Computed values

We ran rev-vdW-DF2 on O2 Pb1 Sn1 (space group P4mm, tetragonal) and found that its conduction-band effective mass is 0.29 m₀.

We ran DFT-PBEsol on CdHg3S2Te2 (space group Cmm2) and found that its E<sub>f</sub> is -0.2 eV atom⁻¹.

When As5 B4 Ga1 (space group Cm, monoclinic) is calculated with DFT-PBEsol, the E<sub>f</sub> is 0.0 eV atom⁻¹.

We ran DFT-PBEsol on ordered Ga<sub>0.125</sub>Al<sub>0.875</sub>N (space group Pm, monoclinic) and found that its atomic volume is 11 Å3/atom.

We ran DFT-PBE on ordered Ge<sub>0.5</sub>Si<sub>0.5</sub>O<sub>2</sub> (space group P2<sub>1</sub>, monoclinic) and found that its conduction-band effective mass is 0.59 m₀.

When Ag1 Cr2 Te4 (space group Fd-3m, cubic) (ε<sub>biax</sub> = -1% in the (001) plane) is calculated with DFT-PBEsol, the D(E) averaged from about 0.4 eV below to about 0.4 eV above E<sub>F</sub> is 0.324 states/eV per atom, the spin polarisation near the Fermi level is 38.21 %, the largest on-site spin moment is 2.888 μB, the energy difference ΔE with respect to the unstrained lattice is 1.066 meV per atom and the average of the two in-plane principal stresses (tension taken as positive) is -0.646 GPa.

When alpha-WO<sub>3</sub> (space group P4/nmm, tetragonal) is calculated with DFT (LDA), the atomic volume is 14 Å3/atom. When it is measured, the volume is 13.83 Å³/atom (diffraction).

When kappa-Al<sub>2</sub>O<sub>3</sub> (ε<sub>biax</sub> = -1.2% in the (010) plane) is calculated with DFT-PBE, the energy difference ΔE with respect to the unstrained lattice is 3.301 meV per atom and the average of the two in-plane principal stresses (tension taken as positive) is -4.510 GPa.

When GeSiC2 (space group Pmm2) is calculated with DFT-PBEsol, the atomic volume is 12 Å3/atom.

When Hg1 Lu1 Sn1 (space group F-43m, cubic) is calculated with DFT-PBEsol, the calculated band gap E<sub>g</sub> is 0.0 eV.

When antifluorite Mg<sub>2</sub>Ge (space group Fm-3m, cubic) is calculated with DFT-PBE, the min. optical phonon freq. at Γ (imag. as negative) is 209.2 cm^-1.

We ran DFT-PBEsol on Ge1 Si1 V2 Zr2 (space group P4mm, tetragonal) and found that its D(E) averaged from about 0.2 eV below to about 0.2 eV above E<sub>F</sub> is 0.477 states/eV per atom.